Computed values

Crystal & Symmetry & Case & Method & Largest local magnetic moment (spin contribution) [μB] & expt. \\
\hline
CrF2 & P21/c & under -1.2% of biaxial strain in the (100) plane & DFT-PBE & 4.047 & CrF2 (P21/c): ordered moment 3.6 μB (for Cr, give or take 0.2, at 1.9 K, by neutron diffraction, on a powder) \\
cubic perovskite RbVF$_{3}$ & - & - & rev-vdW-DF2+U & 2.732 & - \\